DFT results

According to PBE0, Sc2GaAlO6 (R3) has a calculated minimum direct energy gap of 7.336 eV.
At the GGA-PBEsol level, GaAlN2 (R-3m) (at 12 GPa) shows a calculated minimum direct energy gap of 3.162 eV.
According to GW (G0W0 from PBEsol), SnPbSSe (Pm) has a calculated minimum direct energy gap of 1.017 eV.
At the MS2 level, Pb$_2$HfTiO$_6$ (Pmm2) (biaxially strained by -1.6% in the (001) plane) shows a calculated minimum direct energy gap of 2.638 eV.
According to HSE06@PBE, ordered CdS$_{0.75}$Se$_{0.25}$ (Cm) (biaxially strained by -3% in the (001) plane) has a calculated minimum direct energy gap of 1.670 eV.
According to HSE06@PBE, ordered Hf$_{0.6}$Zr$_{0.4}$S$_2$ (P-3m1) has a calculated minimum direct energy gap of 2.579 eV.
In experiments on GaAl3O6 (alloy, R-3c), the band gap is 7.88 eV (film, XPS energy-loss onset). At the PW91 level, GaAl3O6 (R3) shows a calculated minimum direct energy gap of 4.960 eV.
According to PBE0@PBE, PbGa$_2$O$_4$ (Ama2) has a calculated minimum direct energy gap of 5.637 eV.
At the r²SCAN level, Ge$_2$SnN$_4$ (Pm) shows a calculated minimum direct energy gap of 1.486 eV.
According to GGA-PBEsol, RbYOTe (Pmm2) (biaxially strained by -0.75% in the (001) plane) (remark: doubtful: the gap is so narrow that the bands may be crossed or inverted) has a calculated minimum direct energy gap of 0.072 eV.
According to r²SCAN, SnGeSb$_4$Se$_8$ (Cm) has a calculated minimum direct energy gap of 0.418 eV.
According to GGA-PBE, Sr$_2$Zr$_7$O$_{16}$ (R-3) has a calculated minimum direct energy gap of 4.279 eV.
At the GW (G0W0 from PBE) level, SiGeO4 (Cmmm) shows a calculated minimum direct energy gap of 4.690 eV.
According to PBE0@PBE, InGa$_3$Al$_2$P$_6$ (P-4m2) has a calculated minimum direct energy gap of 2.779 eV.
At the r²SCAN level, cubic CaHfO$_3$ (at a pressure of 3 GPa) shows a calculated minimum direct energy gap of 4.651 eV.
At the r2SCANh level, Pb2TiZrO6 (P4/mmm) shows a calculated minimum direct energy gap of 3.395 eV.
According to HSE06@PBE, Ba$_2$LaNbO$_6$ (C2/m) (biaxially strained by -1% in the (100) plane) has a calculated minimum direct energy gap of 5.171 eV.
In the lab, unstrained SiO2 (P42/mnm) shows an optical gap of 8.75 eV (single crystal, 290 K, optical absorption threshold). According to HSE, SiO$_2$ (C2/c) (biaxially strained by -0.75% in the (001) plane) has a calculated minimum direct energy gap of 7.375 eV.
At the GGA-PBEsol level, TiHf2O6 (C222) shows a calculated minimum direct energy gap of 4.433 eV.
According to LDA+SOC, a two-dimensional structure of ordered WSe$_{1.5}$Te$_{0.5}$ (+2% in-plane biaxial strain) has a calculated minimum direct energy gap of 0.906 eV.
According to GW (G0W0 from PBEsol), ordered Sc$_{0.5}$Al$_{0.5}$N (C2/m) has a calculated minimum direct energy gap of 3.451 eV.
According to GGA-PBEsol, InGaAlP$_3$ (P3m1) (shear strain of +4.5% between the [0001] and [11-20] directions) has a calculated minimum direct energy gap of 1.037 eV.
In experiments on unstrained BaSe3 (P-421m), the smallest direct gap is 1.7 eV (powder, optical absorption edge). At the HSE level, BaSe$_3$ (P-42$_1$m) (+3% [100] uniaxial strain) shows a calculated minimum direct energy gap of 1.709 eV.
Experiment gives InF3 (R-3c) a band gap of 8.2 eV. According to GGA-PBE, InF$_3$ (R-3c) has a calculated minimum direct energy gap of 3.984 eV.